DFT results

Formula  Space group  Case  Functional  Remark  Result  observed
Ag2 Ni1 O2 Se2 Sr2(100)  I4/mmm  7.9 Å film  hybrid DFT (HSE06)  -  magnetic moment 0.1 μB per atom  -
C2 Hf2 N5 Ti5  C2/m  neutral point defect V_Ti (site 2 of 3), 42-atom cell  DFT (r2SCAN)  -  mean density of states in a window of roughly ±0.4 eV centred on E_F 0.283 states/eV per atom  -
Br3 In2 P3 Si2  -  atomically thin sheet  PBEsol+D3(BJ)  doubtful  ionisation energy 5.8 eV  -
Al3 B1 Ga1 N5  Cm  -  WC  -  CBM effective mass 0.38 m0  -
ordered CsCl₀.₇₅Br₀.₂₅  I4/mmm  neutral point defect Cl_Br, 32-atom cell, from the pure elements  DFT (LDA)  doubtful: it includes the strain energy of another functional's geometry  formation energy -0.2 eV  -
Ta3W4Mo  P4/mmm  (110) surface, 9.0 Å film  DFT (r2SCAN)  doubtful  mean density of states in a window of roughly ±0.2 eV centred on E_F 0.655 states/eV per atom  -
ordered Mg₀.₅Zn₀.₂₅Cd₀.₂₅S₀.₇₅Se₀.₂₅  P4/mmm  -  DFT (r2SCAN)  -  volume per atom 19 Å³ per atom  -
Al1 Cl6 Fr2 K1  Fm-3m  point defect Na_K, 1 in 4  mBEEF  -  calculated largest spacing between adjacent energy levels near the Fermi level 5.449 eV; calculated gap between the highest occupied and lowest unoccupied levels 5.449 eV  -
alpha-lithium iridate  C2/m  -  HISS+SOC  -  calculated band gap 1.9 eV  band gap = 0.34 eV (optical conductivity onset)
Al2Te2ClBr  Cm  -  HSE06+D3(BJ)  -  calculated largest spacing between adjacent energy levels near the Fermi level 2.997 eV; calculated gap between the highest occupied and lowest unoccupied levels 2.997 eV  -
Au2 Sb1 Sn1(11-20)  R3m  4.1 Å film  MS-B86bl  -  work function Φ 4.5 eV  -
Ag3 Au12 Ga1  P4/mmm  neutral point defect V_Au (site 5 of 5), 32-atom cell  DFT (PBEsol)  -  mean density of states in a window of roughly ±0.4 eV centred on E_F 0.311 states/eV per atom  -